Compound  Symmetry  Case  expt.  Functional  Remark  Result
tetragonal Ca$_2$ScAg$_4$Ge$_3$  P-4m2, #115  constrained to the Ca$_2$ScPd$_4$Ge$_3$ lattice  -  GGA-PBEsol  -  B$_0$ 110 GPa
LiNbCoAl  F-43m  -  -  SG4  -  k (193 nm) 2.636; birefringence (n$_e$ − n$_o$) 0.000
tetragonal CaCdO$_2$  P4/mmm, #123  -  -  MACE-MPA-0 (machine-learned potential)  -  atomic volume 13.8 Å³/atom
monoclinic Pd$_3$Fe$_7$  C2/m, #12  (010)-layered antiferromagnetic order  -  HSEsol  -  DOS near E$_F$ (about ±0.4 eV) 0.446 states/eV per atom; highest spin moment of any atom 3.445 Bohr magnetons
tetragonal Ir$_3$Pt$_2$Al$_5$  P4/mmm, #123  +2% (001) biaxial strain  -  OFR2  -  DOS near E$_F$ (about ±0.2 eV) 0.288 states/eV per atom; average of the two in-plane principal stresses (tension taken as positive) 2.300 GPa
hexagonal YZnAl  P6$_3$/mmc, #194  -  -  HISS  -  calculated E$_{gap}$ 0.00 eV
triclinic C$_5$H$_5$NS$_3$  P-1, #2  -  -  rVV10  without LO-TO splitting  top zone-centre optical mode 3097 cm^-1
rhombohedral ErAlB$_2$O$_6$  R-3, #148  -  -  SevenNet-0 (machine-learned potential)  -  B$_0$ 161 GPa
CuAl2-type FeSn$_2$  -  -2.4% (001) biaxial strain  -  r2SCAN+rVV10  doubtful  strain energy E$_s$ 13.49 meV per atom; average of the two in-plane principal stresses (tension taken as positive) -5.037 GPa
tetragonal CdHfN$_2$  I4$_1$/amd, #141  -  -  LAK  -  hole conductivity effective mass (directional harmonic mean) 0.607 m_0
trigonal Mg$_3$Hg$_3$Se$_4$Te$_2$  P3m1, #156  -  -  HSE  -  atomic volume 30.0 Å³/atom
orthorhombic CdSr$_2$PtO$_5$  Immm, #71  -  -  HSE  -  calculated E$_{gap}$ 1.11 eV
monoclinic Ge$_{10}$SiC  Cm, #8  -  -  GGA-PBEsol  -  formation energy per atom 0.22 eV atom⁻¹
hexagonal NbB$_2$  -  -  -  DFT-LDA  -  DOS near E$_F$ (about ±0.2 eV) 0.322 states/eV per atom; ⟨v$_F$⟩ 8.551 10⁵ m/s
trigonal Te  P3221  -  volume = 33.77 Å³/atom (diffraction)  HSE  doubtful: it relaxed to a cell whose proportions differ from the given one's by over 8%  atomic volume 36.5 Å³/atom
B2 PdIn  -  -  -  WC  -  DOS near E$_F$ (about ±0.2 eV) 0.365 states/eV per atom; ⟨v$_F$⟩ 9.630 10⁵ m/s
tetragonal YFeCd$_5$  P4/mmm, #123  -  -  GGA-PBEsol  not the ground state  B$_0$ 68 GPa
monoclinic Zr$_2$SOH$_2$Br$_2$  Pm, #6  under +3.6% shear between [100] and [010]  -  r2SCAN+rVV10  -  optical transition energy (median) 5.969 eV; strain energy E$_s$ 4.900 meV per atom; shear stress σ$_s$ 2.528 GPa
Ge5S4Se6  P3m1  -  -  PET-OMat-S (machine-learned potential)  doubtful: it includes the strain energy of another functional's geometry  formation energy per atom -0.12 eV atom⁻¹
PuRh2  Fd-3m  -  -  GGA-PBEsol  without LO-TO splitting  top zone-centre optical mode 287 cm^-1
tetragonal K$_5$AuO$_2$Se  P4/mmm, #123  -  -  GGA-PBEsol  -  m$_e$* 0.94 m_0
trigonal SiGe$_8$C$_7$  P3m1, #156  -  -  rev-vdW-DF2  -  atomic volume 13.9 Å³/atom
monoclinic InCrO$_2$  C2/m, #12  +0.75% (010) biaxial strain  -  r²SCAN  -  DOS near E$_F$ (about ±0.4 eV) 0.053 states/eV per atom; highest spin moment of any atom 2.831 Bohr magnetons; strain energy E$_s$ 1.458 meV per atom; average of the two in-plane principal stresses (tension taken as positive) 2.675 GPa
tetragonal CaLaNi$_4$Ge$_4$  P4/mmm, #123  -  -  HSE  -  formation energy per atom -0.63 eV atom⁻¹
monoclinic ScVTa$_2$O$_8$  P2, #3  -  -  WC  -  DOS near E$_F$ (about ±0.4 eV) 0.298 states/eV per atom; spin polarization near the Fermi level 100 %; highest spin moment of any atom 1.799 Bohr magnetons
rhombohedral Na$_2$ZrSeO$_6$  R-3, #148  constrained to the Na$_2$ZrTeO$_6$ lattice  -  HSE  -  calculated minimum direct band gap 3.066 eV
rhombohedral Ga$_4$B$_3$P$_7$  R3, #146  -  -  r²SCAN  -  m$_e$* 0.32 m_0
monoclinic C$_{14}$H$_{24}$CoN$_2$O$_{15}$As$_4$  C2/c, #15  -  -  rVV10  -  magnetic moment per atom 0.05 μ_B/atom
rhombohedral SrCa$_2$Sc$_4$O$_9$  R32, #155  -  -  MACE-MPA-0+D3(BJ) (machine-learned potential)  without LO-TO splitting  top zone-centre optical mode 724 cm^-1
monoclinic Sr$_2$GeS$_3$  C2/c, #15  constrained to the Sr$_2$SnS$_3$ lattice  -  r²SCAN  doubtful  hole conductivity effective mass (directional harmonic mean) 1.776 m_0
tetragonal Ba$_3$PbS$_4$  P4/mmm, #123  -  -  GGA-PBEsol  -  formation energy per atom -1.73 eV atom⁻¹
tetragonal RhFe  I4$_1$/amd, #141  -  -  GGA-PBEsol  -  formation energy per atom 0.02 eV atom⁻¹